First-principles data

HSE06 hybrid DFT run on cubic Fr₂HgF₆ (space group Fm-3m, No. 225), neutral F vacancy, relative to the pure elements, supercell of 36 atoms (remark: doubtful: it includes the strain energy of another functional's geometry) finished: ΔEf = -0.37 eV
mTASK run on AuAlS2 (space group P42/m) finished: directionally averaged hole effective mass (harmonic mean) = 0.983 m₀
HSE03 run on tetragonal ordered PbS₀.₅Se₀.₅(001) (space group P4/nmm, No. 129), d_slab = 12.3 Å finished: computed min. direct gap = 1.441 eV; vs experiment: bulk PbS0.5Se0.5 (alloy, Fm-3m): band gap = 0.33 eV (300 K)
MEAM (force field) run on tetragonal MnFe₂CoNi₂ (space group P4mm, No. 99) finished: VRH shear modulus G = 63.71 GPa, Young's modulus (Voigt–Reuss–Hill average) = 171.1 GPa, elastic constant C11 = 308.7 GPa, elastic constant C12 = 86.92 GPa, elastic constant C13 = 143.5 GPa, elastic constant C33 = 262.0 GPa
r2SCAN+rVV10+SOC run on L12 AuCu₃, Ga atom occupying a Cu lattice site, 1 of 24 replaced (remark: doubtful) finished: electronic density of states near the Fermi level (within about 0.4 eV) = 0.291 states/eV per atom
HSE06 hybrid DFT run on hexagonal KCuSe(11-20) (space group P6₃/mmc, No. 194), d_slab = 4.1 Å finished: computed min. direct gap = 2.678 eV
r2SCAN meta-GGA run on hexagonal ScAu₅(10-10) (space group P-62m, No. 189), d_slab = 8.6 Å finished: work function Φ = 4.71 eV
HSE06 hybrid DFT run on Sc4Pt2PdCu (space group R-3m), Ga substituting for Pt, 1 in 8 (remark: doubtful) finished: substitution energy = 1.45 eV
CHGNet 0.3.0 (machine-learned potential) run on orthorhombic Zr₃ZnN(110) (space group Cmcm, No. 63), d_slab = 12.7 Å finished: surface energy per unit area = 1.21 J/m2
DFT (PBEsol) run on orthorhombic potassium aurate(100) (space group Cmcm, No. 63), d_slab = 8.7 Å finished: computed min. direct gap = 1.433 eV
r2SCAN meta-GGA run on rhombohedral Sc₄Rh₂Ga(0001) (space group R-3m, No. 166), d_slab = 21.8 Å finished: ⟨dNN⟩ = 2.744 angstrom, film thickness (nucleus to nucleus) = 20.28 angstrom, minimum interatomic distance = 2.718 angstrom
MS1 run on rhombohedral BaPdZnAl (space group R3m, No. 160), neutral Pd on the Al site, relative to the pure elements, supercell of 32 atoms (remark: doubtful: it includes the strain energy of another functional's geometry) finished: ΔEf = 0.09 eV
BLYP run on tetragonal CaRuNiSi₂(100) (space group I-4m2, No. 119), d_slab = 7.9 Å finished: electronic density of states near the Fermi level (within about 0.2 eV) = 0.493 states/eV per atom
DD-r2SCANH run on delafossite YCuO₂ (space group R-3m, No. 166), Si atom occupying an O lattice site, 12.5% Si doping finished: computed widest gap in the density of states around EF = 1.504 eV, computed energy separation between the highest filled and lowest empty states = 1.504 eV; vs experiment: undoped YCuO2 (phase not stated): optical gap = 3.5 eV
r2SCAN+SOC run on tetragonal MoPt₄(100) (space group I4/m, No. 87), d_slab = 6.2 Å (remark: doubtful: it includes the strain energy of another functional's geometry) finished: surface energy per unit area = 2.72 J/m2
HSE06 hybrid DFT run on YWN3 (space group Cmcm), neutral W interstitial, 30-atom cell, from the pure elements (remark: doubtful: it includes the strain energy of another functional's geometry) finished: ΔEf = 4.54 eV
r2SCAN+D3(BJ)-ATM run on orthorhombic MgSi₂O₅(001) (space group Cmcm, No. 63), d_slab = 14.4 Å finished: surface energy per unit area = 1.08 J/m2
r2SCAN+SOC run on hexagonal BaMo₃Te₃ (space group P6₃/m, No. 176) finished: volume = 26.5 Å³/atom
r2SCAN meta-GGA run on orthorhombic Y₄CBi₂ (space group Fmmm, No. 69) finished: electronic density of states near the Fermi level (within about 0.4 eV) = 0.680 states/eV per atom
LAK run on rhombohedral scandium(III) telluride (space group R-3c, No. 167) (remark: doubtful: it includes the strain energy of another functional's geometry) finished: formation energy per atom = -1.25 eV atom⁻¹
r2SCAN meta-GGA run on monoclinic Cd₂Sn₂BiSb₃ (space group C2, No. 5) finished: alloy formation enthalpy from the I-42d parent compounds CdSnBi₂ and CdSnSb₂ = -0.032 meV atom⁻¹
r2SCAN meta-GGA run on InMn2GaO6 (space group R3), Ge substituting for Ga, 1 in 4 finished: net spin magnetization integrated over the cell = 33 μ_B, maximum local spin moment = 4.146 μ_B
HSE06 hybrid DFT run on triclinic Ba₈SrPt₄ (space group P-1, No. 2), neutral C in an interstitial position, 26-atom host supercell finished: electronic density of states near the Fermi level (within about 0.4 eV) = 0.543 states/eV per atom
HSE12 run on trigonal Zr₂TaC₂N (space group P3m1, No. 156), Si atom occupying a C lattice site (next to 3 Ta and 3 Zr), 1 of 8 replaced finished: electronic density of states near the Fermi level (within about 0.4 eV) = 0.158 states/eV per atom
AM05 run on monoclinic Y₅ZrSb₆ (space group C2/m, No. 12) finished: electronic density of states near the Fermi level (within about 0.4 eV) = 0.297 states/eV per atom
HSE06 hybrid DFT run on monoclinic Fe₂Ni₃ (space group C2/m, No. 12) finished: electronic density of states near the Fermi level (within about 0.4 eV) = 0.333 states/eV per atom, spin polarization near EF = -36.86 %, maximum local spin moment = 3.403 μ_B
DFT (PBEsol) run on monoclinic ordered Mg₀.₂₅Cd₀.₇₅Te(010) (space group Cm, No. 8), d_slab = 4.6 Å finished: computed min. direct gap = 2.440 eV
DFT-LDA run on Na2AuBi (space group Cmcm) finished: computed widest gap in the density of states around EF = 0.218 eV, computed energy separation between the highest filled and lowest empty states = 0.218 eV
r2SCAN meta-GGA run on rhombohedral Ni₄ZnO₈ (space group R-3m, No. 166), neutral O vacancy (3-fold site), relative to the pure elements, supercell of 26 atoms (remark: not the ground state) finished: ΔEf = 1.78 eV
r2SCAN meta-GGA run on NiHgF6 (space group R-3), Pt substituting for Ni, 1 in 4 (remark: doubtful) finished: computed widest gap in the density of states around EF = 0.965 eV, computed energy separation between the highest filled and lowest empty states = 0.965 eV
DFT-LDA run on InSnTe, freestanding sheet finished: computed energy separation between the highest filled and lowest empty states = 0.130 eV
r2SCAN meta-GGA run on rhombohedral Sc₂IrCo₃ (space group R-3m, No. 166), neutral Sc vacancy, relative to the pure elements, supercell of 24 atoms finished: ΔEf = 0.11 eV